Benchmark for BaZrSi3O9 (P-6c2)

Lattice constant c
- calculated, PBE: 10.14 Å
- measured: 9.98 Å (bazirite, synthetic)

Density
- calculated, PBE: 3.676 g/cm³
- calculated, r2SCAN: 3.78 g/cm³
- calculated, r²SCAN+rVV10: 3.82 g/cm³
- measured: 3.85 g/cm³ (benitoite structure, X-ray density, X-ray powder diffraction)

Static dielectric constant
- calculated, r2SCAN: 8.89
- measured: 7.68 (polycrystal, microwave resonance)